{"compound": "KH2PO3S", "space_group": "Cm", "method": "LAK", "theoretical minimum direct band gap [eV]": 5.387}
{"compound": "β-gallium selenide", "space_group": "P6_3/mmc, #194", "system": "+1% uniaxial strain along [0001], other dimensions held", "method": "HSE06+D3", "theoretical minimum direct band gap [eV]": 2.009, "median of the energy distribution of optical transitions [eV]": 5.859, "elastic strain energy [meV/atom]": 0.098, "uniaxial stress (tension positive) [GPa]": 0.200, "experiment": "unstrained GaSe (P63/mmc): smallest direct gap = 1.97 eV (powder, diffuse reflectance)"}
{"compound": "S", "space_group": "Cmcm", "system": "at 1.5 GPa", "method": "HSE06+D3", "theoretical minimum direct band gap [eV]": 1.787}
{"compound": "Cu5PS4Cl2", "space_group": "Amm2, #38", "method": "DFT-HSE06", "theoretical minimum direct band gap [eV]": 2.592}
{"compound": "SnS2O8", "space_group": "C2/m", "method": "evGW0@r²SCAN", "theoretical minimum direct band gap [eV]": 6.508}
{"compound": "C6H5N3OS", "space_group": "P2_1, #4", "system": "at 4 GPa", "method": "PBEsol+D3(BJ)", "theoretical minimum direct band gap [eV]": 2.301}
{"compound": "SiGe5O12", "space_group": "Cm, #8", "system": "at 4.5 GPa", "method": "DFT-HSE06", "theoretical minimum direct band gap [eV]": 5.747}
{"compound": "Pb4MgS3Se2", "space_group": "I4mm", "system": "+4.5% shear strain between [100] and [001]", "method": "DFT-PBEsol", "theoretical minimum direct band gap [eV]": 0.454}
{"compound": "silver aluminium sulfide", "space_group": "R3m, #160", "method": "HSEsol", "theoretical minimum direct band gap [eV]": 2.712, "hole effective mass mh* harmonically averaged over directions [m_e]": 0.607, "median of the energy distribution of optical transitions [eV]": 6.879, "experiment": "AgAlS2 (I-42d): band gap = 3.13 eV (single crystal, room-temperature gap)"}
{"compound": "InGa3P4", "space_group": "P3m1", "method": "DFT-HSE06", "theoretical minimum direct band gap [eV]": 1.736}
{"compound": "Y3InS6", "space_group": "Cmc2_1, #36", "method": "DFT-HSE06", "theoretical minimum direct band gap [eV]": 3.254}
{"compound": "PtGeTe", "space_group": "Pca2_1, #29", "method": "HSE12", "theoretical minimum direct band gap [eV]": 0.964, "hole effective mass mh* harmonically averaged over directions [m_e]": 0.200}
{"compound": "In3BP4", "space_group": "Amm2, #38", "system": "on the lattice of Ga3BP4", "method": "DFT-HSE06", "theoretical minimum direct band gap [eV]": 0.865}
{"compound": "diindium pentatelluride", "space_group": "Cmc2_1, #36", "method": "DFT-HSE06", "theoretical minimum direct band gap [eV]": 1.495}
{"compound": "ZrTi2Pt3Si3", "space_group": "P3m1, #156", "system": "+1% biaxial strain in the (0001) plane", "method": "DFT-PBEsol", "theoretical minimum direct band gap [eV]": 1.363}
{"compound": "In3B2PAs4", "space_group": "Imm2, #44", "method": "DFT-HSE06", "remark": "doubtful", "theoretical minimum direct band gap [eV]": 0.396}